Simulation summary

formula  space group  system  lab value  theory  remark  result
8H-silicon carbide  P6₃mc, #186  -  SiC (3C, F-43m): smallest direct gap 6.0 eV (298 K); SiC (phase not stated): density 3.22 g/cm³ (whisker)  HSE06  -  calculated minimum direct band gap 3.86 eV; mass per unit volume 3.24 g/cm³; energy relative to the most stable decomposition products -276 meV per atom
calcium ferrite  P1, #1  -  CaFe2O4 (orthorhombic, Pnma): band gap 1.9 eV  HSE06  -  calculated minimum direct band gap 3.23 eV
CaCrSb  Pnma, #62  -  -  HSE06  -  calculated minimum direct band gap 0.59 eV
BiCoGeO₅  P2₁/c, #14  -  -  r2SCAN+U+rVV10  -  calculated minimum direct band gap 2.76 eV
BaO₆Os₂  P3̄1m, #162  -  -  HSE06  -  calculated minimum direct band gap 2.37 eV; mass per unit volume 7.46 g/cm³; energy relative to the most stable decomposition products -54 meV per atom
gallium(III) arsenide  -  -  band gap 1.43 eV (sphalerite, at Γ), band gap 1.4 eV (zincblende), density 5.31 g/cm³ (crystalline)  HSE06  -  calculated minimum direct band gap 1.28 eV; bandgap calculated with spin–orbit coupling (SOC) 1.17 eV; mass per unit volume 5.24 g/cm³; energy relative to the most stable decomposition products -451 meV per atom
bismuth(III) oxide  P2₁/m, #11  -  Bi2O3 (β, tetragonal, P-421c): band gap 2.58 eV  r²SCAN  -  calculated minimum direct band gap 2.42 eV
Be₃MgO₄  Cmc2₁, #36  -  -  HSE06  -  calculated minimum direct band gap 6.40 eV; mass per unit volume 3.15 g/cm³; energy relative to the most stable decomposition products 67 meV per atom
sodium tetrahydrogallate  Cmcm, #63  -  -  r2SCANh  -  calculated minimum direct band gap 6.25 eV; mass per unit volume 2.06 g/cm³; energy relative to the most stable decomposition products -18 meV per atom
ilmenite-type lithium metaarsenate  -  -  -  HSE06  -  calculated minimum direct band gap 6.06 eV
Cr₂NiO₆Zr  P1̄, #2  -  -  r2SCAN+U+rVV10  -  calculated minimum direct band gap 3.06 eV
hexagonal yttrium orthophosphate  P6₂22, #180  -  YPO4 (I41/amd): optical gap 8.55 eV (powder, 7 K, exciton peak in VUV luminescence excitation spectrum)  r²SCAN  -  calculated minimum direct band gap 6.19 eV
Gd₃O₂₄Y₁₃  P1, #1  -  -  HSE06  -  calculated minimum direct band gap 5.54 eV; bandgap calculated with spin–orbit coupling (SOC) 5.50 eV
MgAl2Se4  Cmmm  -  -  HSE06  -  calculated minimum direct band gap 2.07 eV
β-KSiH3  Pnma  -  -  r2SCANh  -  calculated minimum direct band gap 2.85 eV; mass per unit volume 1.47 g/cm³; energy relative to the most stable decomposition products 43 meV per atom
Cd3SeS2  Fdd2  -  -  HSE06  -  calculated minimum direct band gap 1.89 eV
ferrous sulfide  P4₂/mnm, #136  -  FeS (P-62c): band gap 0.1 eV (p-type)  HSE06  -  calculated minimum direct band gap 1.28 eV
thorium ditelluride  P4/n, #85  -  -  HSE06  -  calculated minimum direct band gap 1.23 eV
CaRu2O5  P42/mnm  -  -  HSE06  -  calculated minimum direct band gap 1.81 eV; mass per unit volume 5.75 g/cm³
SrAu4S3  P21/m  -  -  r2SCAN+rVV10  -  calculated minimum direct band gap 0.63 eV
Ga₂HfS₆Zn  C2/m, #12  -  -  r2SCAN+rVV10  -  calculated minimum direct band gap 2.08 eV
HfS₆Se₆Th₂Zr₃  Pm, #6  -  -  HSE06  -  calculated minimum direct band gap 1.02 eV; bandgap calculated with spin–orbit coupling (SOC) 0.95 eV
B₃Ca₄LiN₆  Im3̄m, #229  -  -  HSE06  -  calculated minimum direct band gap 4.19 eV
Au₃GaO₄  P1̄, #2  -  -  HSE06  -  calculated minimum direct band gap 1.64 eV
LiPbNdIrO6  P21  -  -  HSE06  4f levels left out  calculated minimum direct band gap 1.40 eV
AsLaS  Pnma, #62  -  -  HSE06  -  calculated minimum direct band gap 0.62 eV
Bi₂Se₅Si  P1̄, #2  -  -  r2SCAN+rVV10  -  calculated minimum direct band gap 1.66 eV
monoclinic LiVO3  C2/c  -  band gap 3.1 eV (powder, 295 K, diffuse reflectance)  HSE06  -  calculated minimum direct band gap 4.77 eV
orthorhombic Bi2Se3  Pnma  -  Bi2Se3 (tetradymite, R-3m): band gap 0.27 eV (298 K)  r2SCAN+rVV10  -  calculated minimum direct band gap 1.27 eV
Ba₃In₂Sb₄  Pnma, #62  spin-paired calculation  -  r²SCAN  -  calculated minimum direct band gap 0.67 eV
O₆SnSr₂Tc  P2₁/c, #14  -  -  HSE06  -  calculated minimum direct band gap 2.87 eV; mass per unit volume 6.37 g/cm³; energy relative to the most stable decomposition products 11 meV per atom
CoF₆Mn  C2/c, #15  -  -  r2SCAN+U  -  calculated minimum direct band gap 1.13 eV